When Cd2CaP2 in P-3m1, no. 164 is calculated with HSE06, the calculated bandgap energy is 1.60 eV. In the lab, Cd2CaP2 (P-3m1) shows a band gap of 1.58 eV (powder, photoluminescence).
When ReSrBaO4 in I4mm, no. 107 is calculated with a learned potential, which relaxed it where DFT didn't, the relaxed volume (MLIP only) is 14.51 Å³/atom, the formation energy (MLIP relaxation, no DFT) is -2.498 eV/atom and the E_hull (ML potential only, no DFT relaxation) is 74 meV/atom.